{"compound": "Zr-Au compound Zr5Au3", "space_group": "No. 123", "method": "MACE-MPA-0 (machine-learned potential)", "elastic constant C44 [GPa]": 67.97, "Voigt-Reuss-Hill Poisson ratio ν_VRH": 0.369, "longitudinal wave speed cL in a polycrystal [km/s]": 4.044, "S-wave velocity of the polycrystalline material [km/s]": 1.843, "Debye temperature ΘD from the average sound velocity [K]": 224.7}
{"compound": "zinc iridium fluoride ZnIrF6", "space_group": "No. 148", "method": "SevenNet-0 (machine-learned potential)", "elastic constant C44 [GPa]": 20.91, "Voigt-Reuss-Hill Poisson ratio ν_VRH": 0.179, "longitudinal wave speed cL in a polycrystal [km/s]": 2.641, "S-wave velocity of the polycrystalline material [km/s]": 1.651, "Debye temperature ΘD from the average sound velocity [K]": 226.6}
{"compound": "IrPb2", "space_group": "Fm-3m", "method": "vdW-DF2", "elastic constant C44 [GPa]": 9.76, "Voigt-Reuss-Hill Poisson ratio ν_VRH": 0.390, "longitudinal wave speed cL in a polycrystal [km/s]": 2.665, "S-wave velocity of the polycrystalline material [km/s]": 1.134, "Debye temperature ΘD from the average sound velocity [K]": 125.3}
{"compound": "SnEu3SeTe3", "space_group": "No. 160", "method": "MACE-MPA-0 (machine-learned potential)", "elastic constant C44 [GPa]": 32.25, "Voigt-Reuss-Hill Poisson ratio ν_VRH": 0.258, "longitudinal wave speed cL in a polycrystal [km/s]": 3.287, "S-wave velocity of the polycrystalline material [km/s]": 1.876, "Debye temperature ΘD from the average sound velocity [K]": 192.8}
{"compound": "Mg2BeCd3Se6", "space_group": "P3m1", "method": "PET-OMat-S (machine-learned potential)", "elastic constant C44 [GPa]": 14.64, "Voigt-Reuss-Hill Poisson ratio ν_VRH": 0.352, "longitudinal wave speed cL in a polycrystal [km/s]": 3.871, "S-wave velocity of the polycrystalline material [km/s]": 1.850, "Debye temperature ΘD from the average sound velocity [K]": 206.9}
{"compound": "OsRbCsCl4Br2", "space_group": "No. 119", "method": "PET-OMat-S (machine-learned potential)", "elastic constant C44 [GPa]": 6.62, "Voigt-Reuss-Hill Poisson ratio ν_VRH": 0.249, "longitudinal wave speed cL in a polycrystal [km/s]": 1.980, "S-wave velocity of the polycrystalline material [km/s]": 1.144, "Debye temperature ΘD from the average sound velocity [K]": 118.2}
{"compound": "WPt2Al4", "space_group": "R-3m", "method": "MACE-MPA-0 (machine-learned potential)", "elastic constant C44 [GPa]": 85.96, "highest Γ-point phonon frequency of the simulation cell [cm⁻¹]": 338.4, "Voigt-Reuss-Hill Poisson ratio ν_VRH": 0.302, "longitudinal wave speed cL in a polycrystal [km/s]": 5.350, "S-wave velocity of the polycrystalline material [km/s]": 2.850, "Debye temperature ΘD from the average sound velocity [K]": 379.5}
{"compound": "ordered Mg0.25Cd0.75S0.75Te0.25", "space_group": "No. 156", "method": "PET-OMat-S (machine-learned potential)", "elastic constant C44 [GPa]": 14.12, "Voigt-Reuss-Hill Poisson ratio ν_VRH": 0.344, "longitudinal wave speed cL in a polycrystal [km/s]": 3.942, "S-wave velocity of the polycrystalline material [km/s]": 1.921, "Debye temperature ΘD from the average sound velocity [K]": 212.2}
{"compound": "ScBaTe2F", "space_group": "No. 123", "method": "GGA-PBEsol", "elastic constant C44 [GPa]": 25.99, "Voigt-Reuss-Hill Poisson ratio ν_VRH": 0.253, "longitudinal wave speed cL in a polycrystal [km/s]": 4.211, "S-wave velocity of the polycrystalline material [km/s]": 2.421, "Debye temperature ΘD from the average sound velocity [K]": 265.6}
{"compound": "thorium copper arsenide ThCu2As2", "space_group": "No. 164", "method": "r2SCAN meta-GGA", "remark": "doubtful: the cell is unstable against strain in DFT", "elastic constant C44 [GPa]": 1.84, "Voigt-Reuss-Hill Poisson ratio ν_VRH": 0.404}
{"compound": "Zr-Co-Sn compound Zr2Co2Sn", "space_group": "No. 127", "method": "MACE-MPA-0 (machine-learned potential)", "elastic constant C44 [GPa]": 62.61, "Voigt-Reuss-Hill Poisson ratio ν_VRH": 0.341, "longitudinal wave speed cL in a polycrystal [km/s]": 4.933, "S-wave velocity of the polycrystalline material [km/s]": 2.422, "Debye temperature ΘD from the average sound velocity [K]": 315.7}
{"compound": "CsIF2", "space_group": "No. 166", "method": "GGA-PBEsol", "elastic constant C44 [GPa]": -0.84}
{"compound": "Ni-Pd compound Ni7Pd2", "space_group": "No. 189", "method": "EAM (force field)", "elastic constant C44 [GPa]": 8.91, "Voigt-Reuss-Hill Poisson ratio ν_VRH": 0.410, "longitudinal wave speed cL in a polycrystal [km/s]": 4.273, "S-wave velocity of the polycrystalline material [km/s]": 1.671, "Debye temperature ΘD from the average sound velocity [K]": 244.9}
{"compound": "LiNbO3-type MgTiO3", "space_group": "R3c", "measured": "MgTiO3 (R-3): Debye temperature 687 K (from elastic constants, from the density and sound velocities measured by Liebermann); MgTiO3 (ilmenite structure, R-3): longitudinal speed of sound 8.38 km/s (polycrystal), transverse speed of sound 4.49 km/s (polycrystal)", "method": "SevenNet-0 (machine-learned potential)", "elastic constant C44 [GPa]": 54.51, "Voigt-Reuss-Hill Poisson ratio ν_VRH": 0.314, "longitudinal wave speed cL in a polycrystal [km/s]": 7.920, "S-wave velocity of the polycrystalline material [km/s]": 4.126, "Debye temperature ΘD from the average sound velocity [K]": 626.7}
{"compound": "Ni-Ag-Cu-In compound NiAgCu2In2", "space_group": "No. 156", "method": "PET-OMat-S (machine-learned potential)", "elastic constant C44 [GPa]": 24.47, "Voigt-Reuss-Hill Poisson ratio ν_VRH": 0.370, "longitudinal wave speed cL in a polycrystal [km/s]": 3.892, "S-wave velocity of the polycrystalline material [km/s]": 1.769, "Debye temperature ΘD from the average sound velocity [K]": 236.8}
{"compound": "SiPd2", "space_group": "No. 139", "measured": "SiPd2 (P-62m): Debye temperature 337 K (calorimetric, low-temperature specific heat)", "method": "SevenNet-0 (machine-learned potential)", "remark": "doubtful: it relaxed to a cell whose proportions differ from the given one's by over 8%", "elastic constant C44 [GPa]": 19.85, "highest Γ-point phonon frequency of the simulation cell [cm⁻¹]": 228.9, "Voigt-Reuss-Hill Poisson ratio ν_VRH": 0.441, "longitudinal wave speed cL in a polycrystal [km/s]": 4.475, "S-wave velocity of the polycrystalline material [km/s]": 1.452, "Debye temperature ΘD from the average sound velocity [K]": 202.3}